Cu2C6N5H4Br (Cc): theory against experiment

### Volume
| source | value | notes |
|---|---|---|
| r²SCAN+rVV10 | 11.18 Å³/atom | calculated |
| measured | 11.77 Å³/atom | 293 K, diffraction |